formula & space group & system & functional & high-frequency relative permittivity & lab value \\
\hline
thenardite (Na2SO4) & Fddd & on the r2SCAN structure & r2SCAN with independent particles and r2SCAN's gap & 2.40 & - \\
layered perovskite Nd2Ti2O7 & - & - & B3LYP & 4.62 & - \\
BaTm2CuO5 & Pnma & - & HSEsol & 4.24 & - \\
1:2 ordered perovskite Ba3MgNb2O9 & - & - & revPBE+D3 & 4.83 & - \\
cubic FeS2 & - & - & B3LYP & 9.41 & electronic permittivity = 19.8 (298 K) \\
CoNb2O6 & Pbcn & - & RPBE & 6.85 & - \\
cubic CeO2 & - & on the r2SCAN structure & r2SCAN with independent particles and r2SCAN's gap & 6.96 & electronic permittivity = 5.31 (fluorite) \\
huebnerite MnWO4 & - & on the r2SCAN+U structure & r2SCAN+U with independent particles and HSE06's gap & 5.06 & electronic permittivity = 5.59 (monoclinic wolframite-type, single crystal, along a, 10 K, polarized infrared reflectivity) \\
Cd1 Te1 & - & - & DFT-r2SCAN & 7.53 & electronic permittivity = 7.21 (sphalerite) \\
CaTa4O11 & P6322 & - & DFT-PBE & 5.15 & - \\
ilmenite NiTiO3 & R-3 & - & DFT-PBE & 8.27 & - \\
hexagonal perovskite Ba5Nb4O15 & - & - & BLYP & 4.84 & - \\